DFT results

| formula | space group | measured | method | result |
|---|---|---|---|---|
| Mo2N | I41/amd | volume 11.76 Å³/atom (diffraction) | r2SCAN0 | volume per atom 12 A^3/atom |
| monoclinic Mg7Si4O14(OH)2 | C2 | Mg1.75SiH0.5O4 (alloy, wadsleyite, Imma): bulk modulus 153 GPa (single crystal, hydrous; K0' fixed at 4, single-crystal X-ray diffraction) | optB88-vdW | B_0 139 GPa |
| triclinic Tl4Nb2S11 | P-1 | - | DFT (PBE) | b lattice parameter 9.201 Å; c-axis lattice parameter 13.489 Å; interaxial angle alpha 72.20 degrees; β 89.18 degrees; lattice angle γ 84.95 degrees |
| orthorhombic CaBi2 | Cmcm | volume 30.82 Å³/atom (diffraction) | r2SCAN+rVV10 | volume per atom 31 A^3/atom |
| cyanospinel K2Cd(CN)4 | - | a = 12.87 Å (H1_1 (spinel type), diffraction) | B3LYP | unit-cell parameter a 13.074 Å |
| C40 CrSi2 | P6222 | band gap 0.34 eV (300 K, bulk sample) | vdW-DF2 | calculated E_g 0.4 eV |
| cubic PrRu4P12 | Im-3 | - | BEEF-vdW | polycrystalline shear modulus G 99.3 GPa; orientation-averaged Young's modulus 246 GPa; ν (polycrystalline) 0.238; elastic stiffness c11 284 GPa; elastic stiffness c12 92.4 GPa; elastic stiffness c13 92.4 GPa |
| Fe3C-type Pd3Si | - | a = 5.735, b = 7.555, c = 5.26 Å (diffraction, on the paper's own axes) | vdW-DF2 | unit-cell parameter a 6.040 Å; b lattice parameter 7.829 Å; c-axis lattice parameter 5.533 Å |